Calculated properties

When La2MnCoSi2 [P-4m2, No. 115] (uniaxial strain ε = +1.2% along [110]) is calculated with DFT-PBEsol, the lattice constant a is 4.083 Å, the lattice constant c is 6.983 Å, the density is 6.388 g/cm³, the mean distance to the nearest neighbour is 2.550 Å, the shortest distance from Si to its first shell of neighbours is 2.328 Å and the longest distance from Si to its first shell of neighbours is 2.328 Å.

When CaTiO2Se [P4/mmm, No. 123] is calculated with DFT-PBE, the lattice constant a is 3.932 Å, the lattice constant c is 5.225 Å, the density is 4.088 g/cm³ and the mean distance to the nearest neighbour is 2.258 Å.

We ran DFT-r2SCAN on Hf2TiNiSi4 [Pm] and found that its lattice constant a is 4.967 Å, its lattice constant b is 3.719 Å, its lattice constant c is 6.914 Å, its density is 7.585 g/cm³, its mean distance to the nearest neighbour is 2.449 Å and its β of the conventional cell is 99.20 °.

We ran rev-vdW-DF2 on W3MoSe7Te [P3m1, No. 156] and found that its lattice constant a is 3.332 Å, its lattice constant c is 26.47 Å, its density is 8.666 g/cm³, its mean distance to the nearest neighbour is 2.561 Å, its shortest distance from Se to its first shell of neighbours is 2.541 Å and its longest distance from Se to its first shell of neighbours is 2.550 Å.

We ran DFT-r2SCAN on Pb4Nb2O9 [P-3m1, No. 164] (at 4 GPa) and found that its lattice constant a is 5.757 Å, its lattice constant c is 7.990 Å, its density is 8.390 g/cm³, its mean distance to the nearest neighbour is 2.105 Å, its shortest distance from Nb to its first shell of neighbours is 1.850 Å and its longest distance from Nb to its first shell of neighbours is 1.850 Å.

When LuNi4As2 [P42/mnm] is calculated with DFT-PBE, the lattice constant a is 7.167 Å and the lattice constant c is 3.769 Å.

We ran DFT-PBE on Ga3Al3N4As2 [Cm, No. 8] and found that its lattice constant a is 17.94 Å, its lattice constant b is 3.428 Å, its lattice constant c is 5.691 Å, its density is 4.707 g/cm³, its mean distance to the nearest neighbour is 2.049 Å and its β of the conventional cell is 90.42 °.

We ran DFT-PBEsol on RuFe2Pt [P4/mmm, No. 123] (uniaxial strain ε = +1.6% along [110]) and found that its lattice constant a is 3.861 Å, its lattice constant c is 3.447 Å, its density is 13.18 g/cm³, its mean distance to the nearest neighbour is 2.588 Å, its shortest distance from Ru to its first shell of neighbours is 2.588 Å and its longest distance from Ru to its first shell of neighbours is 2.746 Å.

When W2SSe3 [P3m1, No. 156] (+0.75% equibiaxial strain in (0001)) is calculated with PBE+D3(BJ), the lattice constant a is 3.272 Å, the lattice constant c is 12.59 Å, the density is 9.058 g/cm³, the mean distance to the nearest neighbour is 2.499 Å, the shortest distance from S to its first shell of neighbours is 2.425 Å and the longest distance from S to its first shell of neighbours is 2.425 Å.

We ran PBE+U on TlCr2CoO6 [C2/m, No. 12] and found that its lattice constant a is 5.059 Å, its lattice constant b is 8.823 Å, its lattice constant c is 5.824 Å and its β of the conventional cell is 108.6 °.

When ZrTi2N3 [I4/mmm, No. 139] (-2% equibiaxial strain in (001)) is calculated with DFT-PBEsol, the lattice constant a is 3.016 Å, the lattice constant c is 13.12 Å, the density is 6.371 g/cm³, the mean distance to the nearest neighbour is 2.082 Å, the shortest distance from Zr to its first shell of neighbours is 2.133 Å and the longest distance from Zr to its first shell of neighbours is 2.227 Å.

We ran rVV10 on MoWTe4 [C2/m] (-0.5% uniaxial strain along [010]) and found that its lattice constant a is 29.18 Å, its lattice constant b is 3.580 Å, its lattice constant c is 6.242 Å, its density is 8.241 g/cm³, its mean distance to the nearest neighbour is 2.764 Å and its shortest distance from Mo to its first shell of neighbours is 2.762 Å.

When AlAsO4 [I-4, No. 82] is calculated with DFT-PBEsol, the lattice constant a is 5.122 Å, the lattice constant c is 7.566 Å, the density is 2.776 g/cm³, the mean distance to the nearest neighbour is 1.706 Å, the shortest distance from O to its first shell of neighbours is 1.696 Å and the longest distance from O to its first shell of neighbours is 1.756 Å. When AlAsO4 (trigonal, P3121) is measured, the density is 3.25 g/cm³ (298 K).

We ran DFT-PBE on triclinic Mg2B2O5 and found that its lattice constant a is 3.155 Å, its lattice constant b is 6.213 Å, its lattice constant c is 9.300 Å, its density is 2.831 g/cm³ and its mean distance to the nearest neighbour is 1.515 Å. Experimentally, Mg2B2O5 (P-1) has a = 6.156, b = 9.223, c = 3.122 Å (on the paper's own axes) and a density of 2.92 g/cm³ (triclinic).

We ran DFT-PBE on Sc2GaAlN4 [R3m, No. 160] (at 6 GPa) and found that its lattice constant a is 3.061 Å, its lattice constant c is 29.75 Å, its density is 5.007 g/cm³, its mean distance to the nearest neighbour is 2.140 Å, its shortest distance from Al to its first shell of neighbours is 2.093 Å and its longest distance from Al to its first shell of neighbours is 2.094 Å.

We ran DFT-r2SCAN on SnSb2Se2Te2 [R-3m, No. 166] (+1.6% equibiaxial strain in (0001)) and found that its lattice constant a is 4.326 Å, its lattice constant c is 37.54 Å, its density is 6.349 g/cm³, its mean distance to the nearest neighbour is 2.985 Å, its shortest distance from Sb to its first shell of neighbours is 3.009 Å and its longest distance from Sb to its first shell of neighbours is 3.199 Å.

We ran DFT-PBE on RbFe2S3 [Cmcm, No. 63] (uniaxial strain ε = +0.8% along [100]) and found that its lattice constant a is 9.251 Å, its lattice constant b is 11.52 Å, its lattice constant c is 5.171 Å, its density is 3.535 g/cm³, its mean distance to the nearest neighbour is 2.361 Å and its shortest distance from S to its first shell of neighbours is 2.134 Å. As measured, RbFe2S3 (Cmcm) has a = 9.218, b = 11.203, c = 5.443 Å (powder, on the paper's own axes).

We ran DFT-PBEsol on Pt4S3Se3Te2 [Pm, No. 6] (uniaxial strain ε = +0.8% along [010]) and found that its lattice constant a is 5.034 Å, its lattice constant b is 3.779 Å, its lattice constant c is 12.94 Å, its density is 9.232 g/cm³, its mean distance to the nearest neighbour is 2.469 Å and its shortest distance from Pt to its first shell of neighbours is 2.386 Å.

We ran DFT-PBEsol on Li [Fm-3m] (+1% biaxial strain in the (111) plane) and found that its lattice constant a is 4.346 Å, its density is 0.562 g/cm³, its mean distance to the nearest neighbour is 3.060 Å, its shortest distance from Li to its first shell of neighbours is 3.060 Å, its longest distance from Li to its first shell of neighbours is 3.086 Å and its strain normal to the (111) plane is -0.310 %. In the lab, unstrained Li (Fm-3m) shows a = 4.41 Å (polycrystal, 77 K, X-ray diffraction). In the lab, unstrained Li (ccp, Fm-3m) shows a density of 0.5445 g/cm³ (78 K).

We ran DFT-PBEsol on MnP-type FeAs and found that its lattice constant a is 5.383 Å, its lattice constant b is 3.219 Å, its lattice constant c is 5.961 Å, its density is 8.410 g/cm³, its mean distance to the nearest neighbour is 2.304 Å and its shortest distance from Fe to its first shell of neighbours is 2.304 Å. In experiments on it, a = 5.439, b = 3.373, c = 6.028 Å (diffraction, on the paper's own axes) and the density is 7.83 g/cm³ (298 K).

When Ga5P2As2Sb [I-4m2, No. 119] (+3.6% equibiaxial strain in (001)) is calculated with DFT-PBEsol, the lattice constant a is 4.152 Å, the lattice constant c is 27.27 Å, the density is 4.818 g/cm³, the mean distance to the nearest neighbour is 2.468 Å, the shortest distance from As to its first shell of neighbours is 2.484 Å and the longest distance from As to its first shell of neighbours is 2.485 Å.

When PtNiGe2 [Pmc21] (-3% uniaxial strain along [001]) is calculated with DFT-PBEsol, the lattice constant a is 3.612 Å, the lattice constant b is 6.030 Å, the lattice constant c is 5.343 Å, the density is 11.39 g/cm³, the mean distance to the nearest neighbour is 2.388 Å and the shortest distance from Ge to its first shell of neighbours is 2.366 Å.

When PdNi3Si4 [Pm, No. 6] (+3% equibiaxial strain in (001)) is calculated with DFT-PBEsol, the lattice constant a is 5.406 Å, the lattice constant b is 3.451 Å, the lattice constant c is 5.526 Å, the density is 6.360 g/cm³, the mean distance to the nearest neighbour is 2.311 Å and the shortest distance from Ni to its first shell of neighbours is 2.257 Å.

We ran DFT-PBE on Al3PAs2 [P3m1, No. 156] and found that its lattice constant a is 4.002 Å, its lattice constant c is 9.804 Å, its density is 3.196 g/cm³ and its mean distance to the nearest neighbour is 2.433 Å.

When BiSeBr [Pnma] (-0.8% uniaxial strain along [100]) is calculated with PBE+D3(BJ), the lattice constant a is 8.154 Å, the lattice constant b is 4.108 Å, the lattice constant c is 10.46 Å, the density is 6.976 g/cm³, the mean distance to the nearest neighbour is 2.865 Å and the shortest distance from Br to its first shell of neighbours is 3.076 Å. Measurements on BiSeBr (Pnma) find a = 8.214, b = 4.108, c = 10.477 Å (powder XRD, on the paper's own axes). Measurements on unstrained BiSeBr (Pnma) find a density of 6.94 g/cm³ (298 K, X-ray).

We ran PBE+U on Ca2MnNiO5 [Ima2, No. 46] and found that its lattice constant a is 14.97 Å, its lattice constant b is 5.509 Å and its lattice constant c is 5.320 Å.

We ran DFT-PBEsol on rhombohedral LaAlO3 [R-3c, No. 167] (at 12 GPa) and found that its lattice constant a is 5.254 Å, its lattice constant c is 12.82 Å, its density is 6.951 g/cm³, its mean distance to the nearest neighbour is 1.985 Å, its shortest distance from Al to its first shell of neighbours is 1.861 Å and its longest distance from Al to its first shell of neighbours is 1.861 Å. In experiments on LaAlO3 (pseudocubic perovskite, R-3c) at ambient pressure, the density is 6.51 g/cm³ (single crystal, 298 K). In experiments on LaAlO3 (pseudocubic, R-3c) at ambient pressure, a = 3.792 Å (298 K, pseudocubic cell).

We ran DFT-PBE on TiSiC2 [P3m1, No. 156] and found that its lattice constant a is 3.197 Å, its lattice constant c is 21.38 Å, its density is 3.509 g/cm³, its mean distance to the nearest neighbour is 1.942 Å, its shortest distance from Si to its first shell of neighbours is 1.895 Å and its longest distance from Si to its first shell of neighbours is 1.943 Å.

We ran DFT-PBE on FeCoPtNi [Pmmm, No. 47] and found that its lattice constant a is 3.637 Å, its lattice constant b is 3.654 Å, its lattice constant c is 3.742 Å, its density is 12.30 g/cm³, its mean distance to the nearest neighbour is 2.578 Å and its shortest distance from Co to its first shell of neighbours is 2.578 Å.

When AgInCr4Se8 [F-43m, No. 216] (-2.25% equibiaxial strain in (111)) is calculated with DFT-PBEsol, the lattice constant a is 10.56 Å, the density is 6.003 g/cm³, the mean distance to the nearest neighbour is 2.492 Å, the shortest distance from Ag to its first shell of neighbours is 2.526 Å, the longest distance from Ag to its first shell of neighbours is 2.534 Å and the strain normal to the (111) plane is 2.138 %.

When Be15Zr6Fe8 [Fm-3m, No. 225] is calculated with DFT-PBE, the lattice constant a is 11.06 Å.

We ran DFT-PBE on Ag2CoSn [Fm-3m] (remark: doubtful: the run may have ended in a false, metastable or unconverged electronic or spin state) and found that its lattice constant a is 6.572 Å, its density is 9.204 g/cm³ and its mean distance to the nearest neighbour is 2.846 Å.